Calculated properties

FeB-type manganese monoboride [Pnma] / r2SCAN / total magnetic moment per atom: 1.04 μB/atom; vs experimental value: saturation moment per atom = 0.915 μB (orthorhombic FeB-type, ceramic, 5 K, SQUID magnetic hysteresis)
Ca₂YNbO₆ [P2₁/c] / r2SCAN / total magnetic moment per atom: 0.00 μB/atom